Simulation summary

DFT-PBE predicts that an atomically thin sheet of HfWSe<sub>4</sub> has a computed E<sub>g</sub> of 0.00 eV.
PBE0@PBE gives KBiHf<sub>2</sub>O<sub>6</sub> in P4/mmm a computed E<sub>g</sub> of 4.22 eV.
Experimentally, CdZn3O4 (alloy, P63mc) has a band gap of 2.46 eV (film, near-band-edge luminescence). PBE0@PBE gives CdZn3O4 in Cm (+3.6% biaxial strain in the (001) plane, other dimensions held) a computed E<sub>g</sub> of 2.54 eV.
DFT-PBEsol gives Cd<sub>2</sub>MgF<sub>6</sub> in P-3m1 a computed E<sub>g</sub> of 3.26 eV.